DFT results

1. Ga₃AsSb₂ (I-4m2, No. 119): PET-OMat-S+D3(BJ) (machine-learned potential) mean atomic volume 26.8 A^3/atom
2. ordered K₀.₅Rb₀.₅MnF₃ (Fm-3m, No. 225): HSE06 (remark: not the ground state; doubtful: it includes the strain energy of another functional's geometry) mixing energy relative to RbMnF₃ and KMnF₃ in the Pm-3m structure 0.956 meV atom⁻¹
3. M'-yttrium tantalate (010) surface (P2/c, No. 13), slab thickness = 16.3 Å: LDA (remark: doubtful: it includes the strain energy of another functional's geometry) surface energy per unit area 1.06 J/m^2
4. LaP₃O₉ (lanthanum metaphosphate) (C222₁, No. 20), nitrogen replacing oxygen (site 4 of 5), sublattice concentration 1/18: r2SCAN computed maximum gap around the Fermi energy 3.590 eV, computed ε(lowest unoccupied) − ε(highest occupied) 1.612 eV
5. GeSi3 (P2/m), (001) surface, 6.7 Å film, hydrogen-capped: revPBE electron affinity χ 3.51 eV
6. In₂Ga₃AlP₆ (Cm, No. 8), silicon replacing phosphorus (site 6 of 6), 16.7% Si substitution: PW91 (remark: doubtful) computed maximum gap around the Fermi energy 0.469 eV
7. ordered Zr₀.₅Ti₀.₅O₂ (110) surface (Pmc2₁, No. 26), slab thickness = 10.8 Å: RPBE (remark: doubtful: it includes the strain energy of another functional's geometry) surface energy per unit area 0.34 J/m^2
8. w-indium nitride (10-10) surface, slab thickness = 9.2 Å: SevenNet-l3i5+D3(BJ) (machine-learned potential) surface energy per unit area 1.45 J/m^2
9. ordered GeS₀.₅Se₀.₅ (Pmc2₁, No. 26), nanosheet, 2-layer stack: optB86b-vdW (remark: doubtful: it includes the strain energy of another functional's geometry) cleavage energy 0.52 J/m^2
10. YScAlN₃ (C2/m, No. 12), neutral oxygen interstitial, 36-atom host supercell: optB88-vdW computed maximum gap around the Fermi energy 0.674 eV, computed ε(lowest unoccupied) − ε(highest occupied) 0.674 eV
11. ZrSnSe₄, nanosheet: PBE (remark: doubtful: it includes the strain energy of another functional's geometry) enthalpy of formation -0.78 eV per atom
12. layered LiTiO₂ (R-3m, No. 166): PBEsol lattice parameter along the a axis 2.876 Å, lattice parameter c 14.81 Å
13. NbNiSi (110) surface (F-43m, No. 216), slab thickness = 4.0 Å: PET-OMat-S (machine-learned potential) surface energy per unit area 1.87 J/m^2
14. ordered Hf₀.₅Zr₀.₅N (P4/mmm, No. 123): r2SCAN mean atomic volume 11.8 A^3/atom
15. FeSb₂ (iron diantimonide) (Pnnm, No. 58), (010) face, slab thickness = 9.6 Å: PBE (remark: doubtful) E_vac − EF 4.66 eV
16. CoCu₂ (001) surface (I4/mmm, No. 139), slab thickness = 5.6 Å: PBE surface energy per unit area 1.49 J/m^2
17. orthorhombic NiGe (Pnma), (110) surface, 8.7 Å film: PBEsol E_vac − EF 4.55 eV
18. W₅Ge₃ (P6₃/mcm, No. 193), neutral antisite tungsten on the germanium sublattice, 32-atom host supercell: PBEsol electronic density of states near the Fermi level (within about 0.4 eV) 0.646 states/eV per atom
19. MoAl5 (P6322), (10-10) surface, 8.5 Å film: PBEsol E_vac − EF 4.17 eV
20. TiV₃O₈ (P2/m, No. 10), scandium replacing vanadium (site 2 of 2), 8.33% Sc substitution: PBEsol electronic density of states near the Fermi level (within about 0.4 eV) 0.407 states/eV per atom, DOS spin polarization near EF 78.94 %, total magnetic moment per cell 9.999 μB, largest local magnetic moment (spin contribution) 0.854 μB
21. tetragonal copper(I) tetraiodomercurate(II), (101) face, slab thickness = 11.1 Å: PBE computed energy gap 0.98 eV [expt.: Cu2HgI4 (I-42m): band gap 1.96 eV (film, optical measurement)]
22. ordered AlSb₀.₂₅P₀.₂₅As₀.₅ (Pm, No. 6): GW (G₀W₀@PBE) computed energy gap 1.52 eV
23. PdPtSn₈ (100) surface (C222, No. 21), slab thickness = 9.6 Å: PBE (remark: doubtful: it includes the strain energy of another functional's geometry) surface energy per unit area 0.73 J/m^2
24. TaMoCo₃Ni₃ (Amm2, No. 38), neutral antisite cobalt on the molybdenum sublattice, 32-atom host supercell, chemical potentials taken from the elemental phases: PET-OMat-S (machine-learned potential) ΔEf 0.76 eV